- GeHf2SnO8 (space group P-4m2): PBEsol ΔHf -2.4 eV atom⁻¹
- Sn2Ge2TeSe7, atomically thin sheet: PBEsol ΔHf -0.2 eV atom⁻¹
- ZrTi2CN2 (space group I4mm): PBEsol ΔHf -1.6 eV atom⁻¹
- Ga4InAs5 (space group R3m): PBEsol ΔHf -0.3 eV atom⁻¹
- Sn4MgGeO6 (space group Pmm2): r²SCAN+rVV10 ΔHf -1.5 eV atom⁻¹
- Hf2N2ClBr (space group R3m), sheet, 1 layer: MACE-MPA-0+D3(BJ) (machine-learned potential) ΔHf -2.0 eV atom⁻¹
- YSi2TaO8 (space group I-4): LDA ΔHf -3.3 eV atom⁻¹
- TaHfSSe3 (space group Cm), atomically thin sheet, 1-layer: r²SCAN+D3(BJ) (remark: doubtful: it includes the strain energy of another functional's geometry) ΔHf -1.2 eV atom⁻¹
- calcium manganese oxide (space group Pnma): LDA (remark: not the ground state) ΔHf -2.8 eV atom⁻¹; vs observed: formation enthalpy = -1238 kJ/mol (powder)
- TiHfN (space group Pmn21): PBE (remark: doubtful: it includes the strain energy of another functional's geometry) ΔHf -1.2 eV atom⁻¹
- Al3YPN3 (space group Cm): SCAN (remark: doubtful: it includes the strain energy of another functional's geometry) ΔHf -1.4 eV atom⁻¹
- VMo3S8 (space group Pm): r²SCAN+D3(BJ) ΔHf -0.9 eV atom⁻¹
- Nb2LiNaO6 (space group R3): PBEsol (remark: doubtful: it includes the strain energy of another functional's geometry) ΔHf -2.6 eV atom⁻¹
- GeSiO4 (space group Cmmm): TPSS (remark: doubtful: it includes the strain energy of another functional's geometry) ΔHf -2.2 eV atom⁻¹
- SnTiS4 (space group P2/m), atomically thin sheet, 1-layer: LDA ΔHf -0.9 eV atom⁻¹
- HfGe3O8 (space group C2/m): SCAN (remark: doubtful: it includes the strain energy of another functional's geometry) ΔHf -2.3 eV atom⁻¹
- ZrHfSr2O6 (space group I4/m): MACE-MPA-0 (machine-learned potential) ΔHf -3.5 eV atom⁻¹
- AlScN2 (space group Pmmn): LDA (remark: doubtful: it includes the strain energy of another functional's geometry) ΔHf -1.9 eV atom⁻¹
- Bi5SbTe9 (space group Cm): PET-OMat-S+D3(BJ) (machine-learned potential) ΔHf -0.2 eV atom⁻¹
- Ti4LiNaO8 (space group F-43m): r2SCAN (remark: doubtful: it includes the strain energy of another functional's geometry) ΔHf -3.1 eV atom⁻¹
- Al2Sc3N5 (space group Immm): PBEsol (remark: doubtful: it includes the strain energy of another functional's geometry) ΔHf -1.7 eV atom⁻¹
- Mg2GeSiN4 (space group P21): LDA ΔHf -1.4 eV atom⁻¹
- dicalcium stannide (space group P63/mmc): PET-MAD-S 1.6 (machine-learned potential) ΔHf -0.8 eV atom⁻¹
- Al2TaSc (space group Pmn21): BLYP (remark: doubtful: it includes the strain energy of another functional's geometry) ΔHf -0.2 eV atom⁻¹